Calculated properties

CdZnHg2STe3 (Amm2, orthorhombic) was studied in GW (G₀W₀@r2SCAN), where its calculated band gap equals 0.54 eV.
Within GGA-PBEsol, TiWCu (P4/nmm, tetragonal) is found to have an elastic constant C33 of 316.1 GPa, an elastic constant C44 of 86.96 GPa, a Drude plasma energy (mean over directions) of 4.535 eV, a Drude plasma energy (in the basal plane) of 4.933 eV, a Drude plasma energy (along c) of 3.610 eV and a resistivity times mean free path, ρλ (mean over directions) of 11.20 10⁻¹⁶ Ω m².
Within PET-OMat-S (machine-learned potential), Pt3ZnGa2 (P4/mmm, tetragonal) is found to have a formation energy of -0.52 eV/atom.
NbPt (P2/m, monoclinic) (lattice fixed to that of NbCu) was studied in LDA (VWN), where its calculated band gap equals 0.00 eV. In the lab, unstrained NbPt (phase not stated) shows a band gap of 0 eV (a metal, no gap).
Within GGA-PBEsol, TiZr2N3 (P63/mmc, hexagonal) is found to have a resistivity from phonons at 300 K (in the basal plane) of 36.69 μΩ cm, a resistivity from phonons at 300 K (along c) of 19.76 μΩ cm, an electron-phonon coupling constant λ of 0.937 and an electrons' mean free path at 300 K of 4.129 nm.
CsRbSn2F6 (Amm2, orthorhombic) was studied in PET-MAD-S 1.6 (machine-learned potential), where its lowest optical phonon at the zone centre (negative if imaginary) equals 20.60 cm⁻¹.
Within HSE, In2Al2NSb3 (Pmm2, orthorhombic) is found to have a volume of 25.7 Å³/atom.
CaHf2Ir2 (Fmmm, orthorhombic) was studied in GGA-PBEsol, where its volume equals 21.5 Å³/atom.
Within rVV10, TaWSe2Te2 (P3m1, trigonal) (-0.5% (0001) biaxial strain) is found to have a density of states within about 0.2 eV of the Fermi level of 0.529 states/eV per atom, an energy relative to the unstrained cell of 0.646 meV/atom and a mean in-plane stress, positive in tension of -0.804 GPa.
Within GGA-PBEsol, CsKCa2Sb2 (P4mm) is found to have a highest zone-centre vibration of the computed cell of 223.0 cm⁻¹.
ZnCu6Si (P-6m2, hexagonal) was studied in WC, where its density of states within about 0.2 eV of the Fermi level equals 0.295 states/eV per atom.
HfSnO4 (P21/c, monoclinic) was studied in HISS, where its calculated smallest direct gap equals 5.412 eV.
BaAu2AlGe (F222, orthorhombic) was studied in HSE12s, where its density of states within about 0.4 eV of the Fermi level equals 0.383 states/eV per atom.
ScNb2Pt6Ni3 (C2/m, monoclinic) was studied in HSE, where its density of states within about 0.4 eV of the Fermi level equals 0.576 states/eV per atom and its energy of mixing from ScPt2Ni and NbPt2Ni in the P4/mmm structure equals -17.85 meV/atom.
Within r²SCAN, B19 MoIr (Pmma, orthorhombic) (-1% (001) biaxial strain) (remark: without LO-TO splitting) is found to have a highest zone-center phonon of 223 cm-1.
NaKSe (R-3m, rhombohedral) was studied in GGA-PBEsol, where its calculated band gap equals 1.44 eV.
BaSr2La (P4/mmm, tetragonal) was studied in PET-OMAD-S (machine-learned potential) (remark: doubtful: it relaxed to a cell whose proportions differ from the given one's by over 8%), where its elastic constant C44 equals 14.73 GPa, its Poisson's ratio (Hill average) equals 0.157, its longitudinal speed of sound in a polycrystal equals 2.650 km/s, its transverse speed of sound in a polycrystal equals 1.690 km/s and its elastic Debye temperature equals 153.2 K.
Within HSE, AgGaCl3Br (P1) (-2% uniaxial strain along [100]) (remark: doubtful: two programs disagree under PBEsol) is found to have a lattice constant b of 6.045 Å.
CuVN2 (R-3m, rhombohedral) was studied in GGA-PBEsol, where its volume equals 8.9 Å³/atom.
Sn2Si2Ge (Cm, monoclinic) was studied in SevenNet-0 (machine-learned potential), where its shear modulus (Hill average) equals 16.84 GPa, its Young's modulus (Hill average) equals 45.74 GPa, its highest zone-centre vibration of the computed cell equals 397.8 cm⁻¹, its energy of mixing from Sn2Si3 and Sn2Ge3 in the C2/m structure equals 2.766 meV/atom, its Poisson's ratio (Hill average) equals 0.358 and its Vickers hardness (empirical estimate) equals 2.543 GPa.
Within HSE, Mo2In3Sb (Fmm2, orthorhombic) (remark: without LO-TO splitting) is found to have a highest zone-center phonon of 244 cm-1.
Within MACE-MPA-0 (machine-learned potential), BaCaMg2 (P4/mmm, tetragonal) (remark: without LO-TO splitting) is found to have a highest zone-center phonon of 172 cm-1.
Within BLYP, Heusler TiCo2Al is found to have a density of states within about 0.2 eV of the Fermi level of 0.436 states/eV per atom, a mean Fermi velocity of 3.243 10⁵ m/s, a spin polarisation near the Fermi level of 84.44 % and a largest spin moment on one atom of 0.615 μB. Measurements on it find an ordered moment of 0.35 μB (for Co).
Within r2SCAN+rVV10, Hf2SnPtS8 (P3m1) is found to have a lowest optical phonon at the zone centre (negative if imaginary) of 17.09 cm⁻¹.